DFT results

Formula  Space group  System  Method  Remark  Result  observed
orthorhombic ordered InTe₀.₅S₀.₅  Pmn2₁  (1 0 0)-oriented surface, 8.4 Å thick film  RPBE  doubtful: it includes the strain energy of another functional's geometry  specific surface energy -0.14 J m-2  -
Ti3Ta3Ru4Cu2  P-3m1  neutral Ti vacancy (8-fold site), 36-atom cell  r2SCAN  -  electronic density of states near the Fermi level (within about 0.4 eV) 0.485 states/eV per atom  -
hexagonal SnMo₂TaSe₆S₂  P6̄m2  -  LDA  -  ΔEf -0.60 eV per atom  -
rhombohedral ordered Mg₀.₅Zn₀.₅O  R3̄m  (112̄0)-oriented surface, 7.4 Å thick film  HSE06@PBE  -  calculated band gap Eg 2.70 eV  Mg0.5Zn0.5O (alloy, P63mc): band gap 4.5 eV (film)
rhombohedral arsenic  -  -  PBEsol  -  lattice constant a 3.786 Å; lattice constant c 10.14 Å; density 5.929 g/cm3; ⟨dNN⟩ 2.537 Å; average distance between As and its 6 nearest neighbours 2.782 Å  a = 3.76, c = 10.548 Å (α (metallic, rhombohedral), 299 K), density 5700 kg/m³ (grey, rhombohedral)
β-manganese(IV) oxide  P4₂/mnm  (0 0 1)-oriented surface, 4.3 Å thick film  PBE  not the ground state; doubtful  spin polarization ratio near the Fermi energy 98.19 %  -
orthorhombic Cd₄Hg₄Se₄TeS₃  Imm2  -  PBE  -  density 6.280 g/cm3; ⟨dNN⟩ 2.632 Å; lattice constant a 8.756 Å; unit-cell edge length b 8.769 Å; lattice constant c 12.34 Å; average distance between Te and its 4 nearest neighbours 2.799 Å  -
monoclinic Ga₃InHg₂Se₈  C2  -  PBE0@PBE  -  calculated band gap Eg 2.33 eV  -
brucite (MgH₂O₂)  -  two-dimensional (2D) nanosheet, 5 monolayers  PBE+D3(BJ)  -  EA 1.04 eV  -
alpha-quartz silicon(IV) oxide  P3₂21  -  r2SCAN  doubtful: it includes the strain energy of another functional's geometry  ΔEf -3.05 eV per atom  formation enthalpy -217.5 kcal/mol (α-quartz, rotating-bomb calorimetry)
rhombohedral manganous oxide  R3̄m  -  PBEsol  -  largest local magnetic moment (spin contribution) 3.977 μ_B  ordered moment 4.7 μB (NaCl type, rhombohedrally distorted, for Mn)
zircon-type hafnium(IV) silicate  -  -  revPBE  -  calculated band gap Eg 5.33 eV  HfSiO4 (amorphous): band gap 6.0 eV
trigonal NbZrHfN₃  P3m1  (112̄0)-oriented surface, 9.6 Å thick film  PBE  -  calculated band gap Eg 0.00 eV  -
monoclinic CrMoW₂N₄  Cm  (0 1 0)-oriented surface, 5.7 Å thick film  r2SCAN  -  net magnetization 0.17 μB/atom  -
WReSn₂S₈  -  two-dimensional (2D) nanosheet  PBEsol  -  electronic density of states near the Fermi level (within about 0.4 eV) 0.277 states/eV per atom  -
rhombohedral SnCdLi₂Ge₂  R3m  (112̄0)-oriented surface, 8.9 Å thick film  PET-OMAD-S (machine-learned potential)  -  specific surface energy 0.55 J m-2  -
orthorhombic Zr₂HfN₃  Immm  (0 0 1)-oriented surface, 9.6 Å thick film  vdW-DF-cx  -  electron work function 2.28 eV  -
trigonal SnSi₂Ge₃  P3m1  -  r2SCAN  doubtful: it includes the strain energy of another functional's geometry  ΔEf 0.08 eV per atom  -
monoclinic AlIn₅N₄AsP  Cm  -  PBE  -  average distance between P and its 4 nearest neighbours 2.475 Å; average distance between As and its 4 nearest neighbours 2.589 Å  -
monoclinic Zr₂O₂STe  P2₁  (1 0 0)-oriented surface, 11.6 Å thick film  MACE-MPA-0 (machine-learned potential)  -  specific surface energy 0.64 J m-2  -
rhombohedral Mg₂AsCl  R3m  (112̄0)-oriented surface, 6.5 Å thick film  PBE+D3  -  EA 4.00 eV  -
orthorhombic ordered Hf₀.₅Ti₁.₅N  Amm2  (0 1 0)-oriented surface, 7.0 Å thick film  PET-MAD-S 1.6 (machine-learned potential)  -  specific surface energy 2.35 J m-2  -
orthorhombic MoTiGe₂Si₂  F222  (1 1 0)-oriented surface, 4.2 Å thick film  LDA  doubtful: it includes the strain energy of another functional's geometry  specific surface energy 1.54 J m-2  -
CdZnGa4O8  F-43m  Ni substituting for Ga, 1 in 8  r2SCAN  doubtful: it includes the strain energy of another functional's geometry  substitutional energy 2.83 eV  -